DFT results

Compound; Space group; Theory; Remark; Result; experiment
KAl3(SO4)2(OH)6; R-3m; r²SCAN+D4; -; bulk modulus 69 GPa; -
zinc-blende InP; F-43m; r2SCAN meta-GGA; -; volume 26 Å³/atom; volume 25.27 Å³/atom (diffraction)
CaSiN2; Pbca; r²SCAN0; -; formation energy -1.5 eV/atom; -
Cr₂N; #162; optB88-vdW; -; formation energy -0.5 eV/atom; formation enthalpy -26.5 kcal/mol (298 K)
Li2Mo2O5(SeO3)2; Pmn21; r2SCAN meta-GGA; -; formation energy -1.7 eV/atom; -
Co2SiO4; Pnma; r²SCAN0; -; calculated least direct gap 5.67 eV; -
rocksalt RbBr; -; AM05; -; bulk modulus 11 GPa; bulk modulus 13.8 GPa
Cr₂(SO₄)₃; #148; r²SCAN+D3; "D3 may have made this false; in its own antiferromagnetic order"; net magnetic moment 0.0 μB/atom; -
Os2Si3; Pbcn; r²SCAN+rVV10; -; volume 14 Å³/atom; volume 13.74 Å³/atom (diffraction)
MnWO₄; #13; vdW-DF2; without LO-TO splitting; highest zone-center phonon frequency 764 cm-1; highest zone-centre phonon 885 cm⁻¹ (Raman scattering)
B2 TiNi; -; vdW-DF-cx; -; formation energy -0.4 eV/atom; formation enthalpy -67.7 kJ/mol (B2, 298.15 K, calorimetry)
In2BP3O12; P63/m; r²SCAN0; -; calculated band gap 7.5 eV; -